crystal & space group & system & theory & result & observed \\
\hline
LiZnP & F-43m & at 12 GPa & r2SCAN & lattice constant a 5.460 Å; density 4.214 g/cm³; mean distance to the nearest neighbour 2.364 Å; shortest distance from Li to its first shell of neighbours 2.364 Å; longest distance from Li to its first shell of neighbours 2.364 Å; change in volume -12.21 % & LiZnP (F-43m) at ambient pressure: a = 5.76 Å \\
Ca$_4$SeTe$_3$ & R3m, rhombohedral & - & PBEsol & calculated smallest direct gap 2.723 eV & - \\